Benchmark for monoclinic RbTaO3 (C2/m)

### Volume
| source | value | notes |
|---|---|---|
| r²SCAN | 16.66 Å³/atom | calculated |
| PET-OMAD-S (machine-learned potential) | 16.52 Å³/atom | calculated |
| HSE06 | 16.74 Å³/atom | calculated |
| PBE | 17.17 Å³/atom | calculated |
| r2SCAN+rVV10 | 16.42 Å³/atom | calculated |
| PBEsol | 16.55 Å³/atom | calculated |
| SevenNet-l3i5 (machine-learned potential) | 17.27 Å³/atom | calculated |
| measured | 16.53 Å³/atom | diffraction |